DFT-PBEsol gives the (112̄0) surface of CdSnPAs (R3m, no. 160) (8.5 Å thick) an electron affinity (EA) of 4.54 eV.
As measured, GaTe (C2/m) has a formation enthalpy of -78 kJ/mol (298 K, calorimetry). PBE+D3 gives hexagonal GaTe an enthalpy of formation of -0.37 eV atom⁻¹.
DFT-PBEsol predicts that a neutral aluminum monovacancy (V_{Al}) (site 4 of 5) in CuAl₇ (P2/m, no. 10) (32 atoms per supercell) has an average outward breathing displacement of the defect's nearest neighbours of -0.046 Å and a maximum atomic displacement in the host lattice of 0.071 Å.
PBE+D3(BJ) gives the (0001) surface of hexagonal close-packed K (7.8 Å thick) a D(E) averaged from about 0.2 eV below to about 0.2 eV above EF of 0.766 states/eV per atom.
DFT-PBEsol gives Tl₂TiF₆ (P3̄m1, no. 164) a cell volume per atom of 15.9 Å³ per atom.
DFT-PBEsol gives Ta₃Nb₅N₈ (P3m1, no. 156) a D(E) averaged from about 0.4 eV below to about 0.4 eV above EF of 0.105 states/eV per atom.
MACE-MPA-0 (machine-learned potential) predicts that a neutral Si vacancy (site 1 of 5) in Si5GeN8 (Pm) (28-atom cell, from the pure elements) has a formation enthalpy of 11.47 eV.
DFT-PBE gives the (1 1 0) surface of TiVGe₄ (F222, no. 22) (8.6 Å thick) a surface energy per unit area of 1.48 J/m^2.
DFT (LDA) gives K₂LiAs (Cmcm, no. 63) a harmonic mean of the directional hole effective masses of 2.213 m₀.
DFT-PBE predicts that the neutral arsenic self-interstitial (Asᵢ) in Al₆As₅Sb (P3m1, no. 156) (36 atoms per supercell) has a calculated largest energy gap near the Fermi level of 0.276 eV and a calculated HOMO-LUMO energy gap ΔEHL of 0.000 eV.
revPBE+D3(BJ) gives the (112̄0) surface of InGaAlAs₃ (P3m1, no. 156) (8.3 Å thick) a VBM depth below vacuum of 5.00 eV.
MACE-MPA-0 (machine-learned potential) gives the (001) surface of CoPtAl2 (P21) (4.7 Å film) a surface energy per unit area of 1.67 J/m^2.
DFT-r2SCAN gives the (001) surface of rock-salt SrS (Fm-3m) (9.0 Å film) a VBM depth below vacuum of 4.71 eV.
HSE06@PBE predicts that the (1 0 0) surface of Si₃GeSn₂ (Imm2, no. 44) (H-terminated 4.1 Å slab) has a VBM depth below vacuum of 5.23 eV.
revPBE predicts that InGaAl₂O₆ (Cm, no. 8) (remark: doubtful) has a harmonic mean of the directional hole effective masses of 3.572 m₀.
DFT-HSE06 gives Sc₂InAl₃Mg₃O₁₂ (Cm, no. 8) (remark: doubtful: it includes the strain energy of another functional's geometry) a ΔH_mix relative to InAlMgO₄ (R3m) and ScAlMgO₄ (R3m) of 9.186 meV/atom.
AM05 gives lead incorporated on the indium sublattice (Pb_{In}) in Al₃In (R3̄m, no. 166) (-1.5% biaxial strain in the (111) plane, 1/9 doping) a D(E) averaged from about 0.4 eV below to about 0.4 eV above EF of 0.438 states/eV per atom.
PBE0 predicts that Al₂GaBNP₃ (Amm2, no. 38) (remark: doubtful: the step to a band edge, which was taken from another method's bands, may not hold here) has a calculated largest energy gap near the Fermi level of 0.760 eV and a calculated HOMO-LUMO energy gap ΔEHL of 0.760 eV.
DFT-r2SCAN predicts that Ru substituting for Ni in LiNiGa2 (Fm-3m) (1 in 8) has a D(E) averaged from about 0.4 eV below to about 0.4 eV above EF of 0.296 states/eV per atom.
DFT-PBEsol predicts that InGa3P2As2 (Pm) has an average distance from In to its 4 nearest neighbors of 2.537 Å and an average distance from Ga to its 4 nearest neighbors of 2.421 Å.
Measurements on LiMgN (Pnma) find a = 7.159, b = 3.507, c = 5.014 Å (powder, on the paper's own axes). DFT-PBEsol gives LiMgN (Pnma, no. 62) a lattice constant a of 7.151 Å, a b-axis lattice constant of 3.480 Å and a unit-cell edge length c of 4.990 Å.
DFT-PBE gives the (0 1 0) surface of AgAl₃ (C2/m, no. 12) (7.4 Å thick) a mean NN distance of 2.766 Å, a distance between the top and bottom atomic planes of the slab of 5.706 Å and a shortest interatomic distance of 2.728 Å.
r²SCAN+rVV10 predicts that niobium incorporated on the titanium sublattice (Nb_{Ti}) in TiAl (C2/m, no. 12) (1/18 substitution) (remark: doubtful: it includes the strain energy of another functional's geometry) has an energy of substitution of 0.36 eV.
PBE+D3(BJ) predicts that oxygen incorporated on the nitrogen sublattice (O_{N}) (site 1 of 8) in Ge₂SiN₄ (Pm, no. 6) (1/16 substitution) has a total magnetic moment per cell of 0.958 Bohr magnetons and a max. atomic spin moment ms of 0.735 Bohr magnetons.
PBE+D3(BJ) gives a sheet of rhombohedral Bi2Se3 (R-3m) (2 layers) an electron affinity (EA) of 5.08 eV.
DFT-PBEsol predicts that cadmium incorporated on the indium sublattice (Cd_{In}) in InGaN₂ (R3m, no. 160) (14.3% Cd substitution) has a lattice constant a of 3.339 Å, a unit-cell edge length c of 16.68 Å, an average distance from the impurity site to the 4 nearest atoms of 2.187 Å and an atomic volume change ΔΩ/Ω0 of 0.127 %.
DFT-PBEsol predicts that AlB2-type ZrB₂ has a D(E) averaged from about 0.4 eV below to about 0.4 eV above EF of 0.102 states/eV per atom.
DFT-HSE06 predicts that a neutral tellurium monovacancy (V_{Te}) (next to 1 Bi and 2 Sb) in a sheet of BiSbTe₃ (20 atoms per supercell) (remark: doubtful) has an electron affinity (EA) of 4.43 eV.
DFT (LDA) predicts that the (112̄0) surface of NiCuSb₂ (P3̄m1, no. 164) (6.1 Å thick) has a D(E) averaged from about 0.2 eV below to about 0.2 eV above EF of 0.553 states/eV per atom.
DFT-PBE gives GeSiN2O (Cm) a one-third of the trace of the high-frequency dielectric tensor of 3.734 and a n_avg (long-wavelength limit, mean over directions) of 1.932.
DFT-PBE predicts that a neutral O vacancy (site 2 of 4) in BaSrTi2O6 (P4mm) (30-atom cell) has a maximum atomic displacement in the host lattice of 0.237 Å.
Measurements on Si (Fd-3m) find a shear modulus of 65 GPa (single crystal, approximate), a Young's modulus of 160 GPa (roughly), a C11 of 165.7 GPa (cubic, single crystal), a C12 of 63.9 GPa (diamond, single crystal, pure), a C44 of 79.57 GPa (single crystal, 298 K) and a Poisson's ratio of 0.279. DFT-PBEsol predicts that diamond cubic Si (Fd3̄m, no. 227) has a Hill-averaged shear modulus GH of 61.61 GPa, a Hill-averaged Young's modulus of 151.6 GPa, a single-crystal elastic constant C11 of 156.4 GPa, a single-crystal elastic constant C12 of 62.42 GPa, a single-crystal elastic constant C44 of 73.84 GPa and a Poisson's ratio (Hill) of 0.231.